Calculated properties

1. La5Pb2Sn2 (Cmce): r2SCAN+rVV10 bulk modulus 53 GPa
2. C2 Ca1 Co1 (Amm2): DFT-r2SCAN net moment 0.00 μB/atom
3. (101)-oriented Cu2 Sn1 Te3 surface (Cc): r2SCAN+rVV10 surface energy 0.43 J/m2
4. (101)-oriented Pd4 Si1 Zn1 surface (Pnma): RPBE work function 4.33 eV
5. Ca2 Hf7 O16 (R$\bar{3}$): DFT-r2SCAN volume 12.2 Å³/atom; vs experimental value: volume = 12.21 Å³/atom (diffraction)
6. KGe2N3 (Cmc21): DFT-HSE06 computed least direct gap 3.33 eV
7. O4 Sr1 Tm2 (Pnma): r2SCAN+rVV10 volume 13.8 Å³/atom; vs experimental value: volume = 14.26 Å³/atom (diffraction)
8. (011)-oriented Hf1 O1 Zr2 surface (Pnna): DFT-r2SCAN surface energy 1.92 J/m2
9. (101)-oriented Ba4 Pt1 surface (P2/m): r2SCAN+rVV10 work function 2.44 eV
10. (021)-oriented Fe1 Nd3 O6 surface (Cmc2$_{1}$): DFT-r2SCAN surface energy 1.26 J/m2
11. Ag2In2SeS3 (C2), gap: HSE06, wavelength: 589, thickness: 500: an independent-particle absorption spectrum (r2SCAN, shifted to HSE06's gap) computed height of the onset of absorption above the band gap 0.11 eV, refractive index at 589 nm 2.71, birefringence at 589 nm 0.127
12. O32 Rh1 Sc15 Zn8 (R$\bar{3}$m): DFT-HSE06 volume 11.8 Å³/atom